Calculations on NTa₂ (P-31m, trigonal) (under uniaxial strain of +2.4% in the [1-100] direction) with r2SCAN yield a density of states within about 0.2 eV of the Fermi level of 0.341 states/eV per atom, an energy relative to the unstrained cell of 8.536 meV/atom and a uniaxial stress, positive in tension of 8.749 GPa.
With TM, we obtain for LaO₆SbTa (P312, trigonal) a density of states within about 0.2 eV of the Fermi level of 0.446 states/eV per atom.
With PBEsol, we obtain for Ba₂FePtZn₆ (Fm-3m, cubic) a density of states within about 0.2 eV of the Fermi level of 0.524 states/eV per atom.
With PBEsol, we obtain for CrNi₆Sn (P4/mmm, tetragonal) a density of states within about 0.2 eV of the Fermi level of 0.925 states/eV per atom, a spin polarisation near the Fermi level of 61.85 %, a largest spin moment on one atom of 1.682 μB, a magnetocrystalline anisotropy (positive for an easy axis) of 0.003 meV/atom, a magnetocrystalline anisotropy per volume (positive for an easy axis) of 0.037 MJ/m³ and an orbital moment of the most magnetic element of 0.007 μB.
Calculations on Ti4WCu3 (P4/mmm) with mBEEF yield a density of states within about 0.2 eV of the Fermi level of 0.784 states/eV per atom, a spin polarisation near the Fermi level of 4.29 % and a largest spin moment on one atom of 0.826 μB.
With PBEsol, we obtain for C₃Cr₂Hf₂ (R3m, rhombohedral) (+2% equibiaxial strain in (10-10), other strain components zero) (remark: doubtful: the average over energy may be far from the value at the Fermi level itself, and can even change the other way) a density of states within about 0.2 eV of the Fermi level of 0.331 states/eV per atom.
With HSE12, we obtain for AlNi₇ (I4/mmm, tetragonal) (remark: doubtful: the cell isn't fully relaxed) a density of states within about 0.2 eV of the Fermi level of 0.297 states/eV per atom, a spin polarisation near the Fermi level of -20.17 % and a largest spin moment on one atom of 0.971 μB.
With LDA, we obtain for Au5Ag4Sn (P3m1) a density of states within about 0.2 eV of the Fermi level of 0.282 states/eV per atom.
With optB88-vdW, we obtain for CaH₄Ti (R-3m, rhombohedral) a density of states within about 0.2 eV of the Fermi level of 0.320 states/eV per atom.
Calculations on ZrNiAgSi2 (I-4m2) with PBEsol yield a density of states within about 0.2 eV of the Fermi level of 0.327 states/eV per atom, a shear modulus (Hill average) of 70.04 GPa, a Young's modulus (Hill average) of 183.6 GPa, an elastic constant C11 of 221.8 GPa, an elastic constant C12 of 121.7 GPa and an elastic constant C13 of 126.8 GPa.
With BEEF-vdW, we obtain for Nb5Bi (Cmmm) a density of states within about 0.2 eV of the Fermi level of 0.865 states/eV per atom.
Calculations on NbSn (I4/mmm, tetragonal) (under uniaxial strain of +1.6% in the [001] direction) with PBEsol yield a density of states within about 0.2 eV of the Fermi level of 0.786 states/eV per atom, a mean Fermi velocity of 3.606 10⁵ m/s, an energy relative to the unstrained cell of 2.825 meV/atom and a uniaxial stress, positive in tension of 2.660 GPa.
Calculations on Ge₂Pb₂Si (R3m, rhombohedral) (fixed Sn₂SiGe₂ cell) with r2SCAN yield a density of states within about 0.2 eV of the Fermi level of 0.184 states/eV per atom.
With v2-sregTM, we obtain for PdPtRu₆ (Fm-3m, cubic) (fixed Fe₆PtPd cell) a density of states within about 0.2 eV of the Fermi level of 0.907 states/eV per atom.
Calculations on CoGaLaSi (Cmcm, orthorhombic) with HSE06 yield a density of states within about 0.2 eV of the Fermi level of 0.622 states/eV per atom.
With LDA, we obtain for CoIr₂Zn (P4mm, tetragonal) a density of states within about 0.2 eV of the Fermi level of 1.001 states/eV per atom, a mean Fermi velocity of 3.196 10⁵ m/s, a spin polarisation near the Fermi level of 4.76 % and a largest spin moment on one atom of 0.335 μB.
Calculations on PbV₅ (Cmmm, orthorhombic) with r2SCAN+SOC yield a density of states within about 0.2 eV of the Fermi level of 0.859 states/eV per atom.
With revTPSS, we obtain for NbPt2Al5 (I4/mmm) a density of states within about 0.2 eV of the Fermi level of 0.409 states/eV per atom.
With r2SCAN, we obtain for Fe₄Ga (I4/m, tetragonal) a density of states within about 0.2 eV of the Fermi level of 0.638 states/eV per atom, a spin polarisation near the Fermi level of -47.48 % and a largest spin moment on one atom of 2.581 μB.
Calculations on ordered Hf₀.₅Zr₀.₅SiAs (P4mm, tetragonal) with OFR2 yield a density of states within about 0.2 eV of the Fermi level of 0.331 states/eV per atom.
Calculations on CrGa₂Sb₂ (Ibam, orthorhombic) with MGGAC yield a density of states within about 0.2 eV of the Fermi level of 0.083 states/eV per atom, a spin polarisation near the Fermi level of -47.86 % and a largest spin moment on one atom of 2.274 μB. Experiment gives CrGa2Sb2 (orthorhombic Iba2) an ordered moment of 1.5 μB (ceramic, for Cr, SQUID magnetometry).
Calculations on Ni3CuIn2 (P3m1) (on the lattice of Au3CuIn2) with HSE06 (remark: doubtful: a control may not isolate what it is meant to, or may not be quite as described) yield a density of states within about 0.2 eV of the Fermi level of 0.341 states/eV per atom, a spin polarisation near the Fermi level of -1.73 % and a largest spin moment on one atom of 0.811 μB.
With vdW-DF2, we obtain for BiScZr (I4/mmm, tetragonal) (-4.5% equibiaxial strain in (110), other strain components zero) a density of states within about 0.2 eV of the Fermi level of 1.176 states/eV per atom, an energy relative to the unstrained cell of 60.08 meV/atom and a mean in-plane stress, positive in tension of -9.115 GPa.
With r2SCAN, we obtain for CrV₅W₂ (I4/mmm, tetragonal) (at 12 GPa) a density of states within about 0.2 eV of the Fermi level of 1.027 states/eV per atom.
With r2SCAN, we obtain for Ni₂Pd₂Pt₃ (I4mm, tetragonal) (fixed Co₂Pt₃Ni₂ cell) a density of states within about 0.2 eV of the Fermi level of 1.193 states/eV per atom, a spin polarisation near the Fermi level of -24.69 % and a largest spin moment on one atom of 0.770 μB.
Calculations on Ru₄Ti₅W (P4/mmm, tetragonal) (at 4 GPa) with PBEsol yield a density of states within about 0.2 eV of the Fermi level of 0.466 states/eV per atom.
With MS-B86bl, we obtain for N₃V₄ (I4/mmm, tetragonal) (fixed Nb₄N₃ cell) a density of states within about 0.2 eV of the Fermi level of 0.913 states/eV per atom.
With optB88-vdW, we obtain for S (P4₁2₁2, tetragonal) (at 4 GPa) (remark: doubtful) a density of states within about 0.2 eV of the Fermi level of 0.489 states/eV per atom.
With PBEsol, we obtain for KSnTe₂ (I4/mcm, tetragonal) a density of states within about 0.2 eV of the Fermi level of 0.289 states/eV per atom.
Calculations on AlB2-type B₂Mn (P6/mmm, hexagonal) with TPSS (remark: not the ground state) yield a density of states within about 0.2 eV of the Fermi level of 0.293 states/eV per atom, a mean Fermi velocity of 5.067 10⁵ m/s, a spin polarisation near the Fermi level of 0.88 % and a largest spin moment on one atom of 1.747 μB. In the lab, it shows an ordered moment of 2.6 μB (for Mn, 77 K).
Calculations on Pd3Pb (Pm-3m) with AM05 yield a density of states within about 0.2 eV of the Fermi level of 0.345 states/eV per atom and a mean Fermi velocity of 2.055 10⁵ m/s.
Calculations on GeIr (Pnma, orthorhombic) (at 9 GPa) with rSCAN yield a density of states within about 0.2 eV of the Fermi level of 0.476 states/eV per atom.